{"compound": "B1 sodium fluoride", "system": "(001) slab, t_film = 11.4 Å", "method": "PET-OMat-S+D3(BJ) (machine-learned potential)", "specific surface energy [J m-2]": 0.5}
{"compound": "rhombohedral MnBi2Te4", "space_group": "R-3m", "system": "+3% biaxial strain in the (0001) plane", "method": "rev-vdW-DF2", "cell parameter a [angstrom]": 4.448, "c-axis lattice parameter [angstrom]": 39.66, "expt.": "unstrained MnBi2Te4 (R-3m): a = 4.334, c = 40.91 Å (diffraction)"}
{"compound": "In3Al2As2Sb3", "space_group": "Imm2", "method": "GGA-PBE", "VRH shear modulus G [GPa]": 24.80, "E_VRH [GPa]": 63.03, "ν_VRH": 0.271, "hardness (Vickers, empirical estimate) [GPa]": 3.745, "longitudinal sound velocity vl (polycrystalline) [km s⁻¹]": 4.019, "polycrystalline shear wave velocity [km s⁻¹]": 2.254}
{"compound": "AlGa3SbAs3", "space_group": "R3m", "method": "MACE-MPA-0+D3(BJ) (machine-learned potential)", "cell volume per atom [Å³ per atom]": 24}
{"compound": "LaYTaNbO8", "space_group": "P2", "method": "GGA-PBEsol", "heat of formation [eV/atom]": -3.3}
{"compound": "monoclinic MgZn7O8", "space_group": "Pm", "system": "neutral O vacancy (V_O) (site 3 of 8), relative to the pure elements, supercell of 32 atoms", "method": "GGA-PBE", "E_form [eV]": 3.7}
{"compound": "tetragonal Ta2WRu", "space_group": "P4/mmm", "system": "(110) slab, t_film = 9.0 Å", "method": "GGA-PBEsol", "DOS near EF (about ±0.2 eV) [states/eV per atom]": 0.858}
{"compound": "Ta", "space_group": "Im-3m", "method": "GGA-PBEsol", "DOS near EF (about ±0.4 eV) [states/eV per atom]": 1.267}
{"compound": "Mg3Ru2", "space_group": "P4132", "system": "(001) surface, 6.9 Å film", "method": "PET-MAD-S 1.6 (machine-learned potential)", "specific surface energy [J m-2]": 1.6}
{"compound": "CuAu-ordered GaInSb2", "space_group": "P-4m2", "method": "GGA-PBEsol", "cell parameter a [angstrom]": 4.463, "c-axis lattice parameter [angstrom]": 6.334}
{"compound": "γ-titanium aluminide", "system": "(110) slab, t_film = 8.0 Å", "method": "GGA-PBE", "work function [eV]": 4.0}
{"compound": "ZrPbH3", "space_group": "Cmcm", "method": "PET-MAD-S 1.6 (machine-learned potential)", "heat of formation [eV/atom]": -0.2}